Measurements on GeO2 (P42/mnm) find a C33 of 599.4 GPa (rutile structure, 298 K), a C44 of 161.5 GPa (single crystal, ultrasonics) and a C66 of 258.4 GPa (rutile structure, 298 K). According to HSE06, tetragonal germanium dioxide has an elastic constant C33 of 603 GPa, an elastic constant C44 of 158 GPa and an elastic constant C66 of 262 GPa. Experimentally, Hg3AsS4Br (P63mc) has a band gap of 2.43 eV (optical absorption). At the r2SCAN0 level, hexagonal Hg3AsS4Br (P6_3mc) (r2SCAN-optimized structure) shows a theoretical band gap of 3.23 eV. As measured, BaSe (Fm-3m) has a bulk modulus of 43.4 GPa. At the LAK level, NaCl-type barium selenide shows a bulk modulus of 39 GPa. According to r2SCANh, Li2SO4·H2O (P21) (on the r2SCAN structure) has a theoretical least direct gap of 7.41 eV. According to vdW-DF3-opt2, tetragonal La10OSe14 (I4_1/acd) has a theoretical band gap of 1.49 eV. In experiments on ZnGeP2 (I-42d), the bulk modulus is 79 GPa (energy-dispersive x-ray diffraction in a diamond anvil cell). According to AM05, under hydrostatic pressure, chalcopyrite-type zinc germanium phosphide has a bulk modulus of 81 GPa. In the lab, Ga4Pb4GeS12 (P-421c) shows a band gap of 2.28 eV (optical absorption edge). At the r2SCAN+rVV10 level, tetragonal Ga4Pb4GeS12 (P-42_1c) shows a theoretical least direct gap of 2.67 eV. When MgB4 (Pnma) is measured, a = 5.464, b = 4.428, c = 7.472 Å (diffraction, on the paper's own axes). At the revPBE+D3 level, orthorhombic MgB4 (magnesium tetraboride) (Pnma) shows a lattice constant a of 5.356 Å, a lattice constant b of 4.345 Å and a lattice constant c of 7.382 Å. At the LDA level, zircon-type LuVO4 (I41/amd) shows a highest phonon at Γ with LO-TO splitting of 977 cm⁻¹. According to r2SCAN0, KNb3O8 (Cmcm) (on the r2SCAN structure) has a theoretical least direct gap of 5.35 eV. As measured, Y2Ti2O7 (Fd-3m) has a formation enthalpy of -3870 kJ/mol (powder, 298.15 K, oxide melt solution calorimetry). At the HSE06 level, pyrochlore yttrium dititanate shows a formation energy of -3.50 eV/atom. According to r2SCAN+rVV10, trigonal ZrSeS (P3m1) has a volume of 24.2 Å³/atom.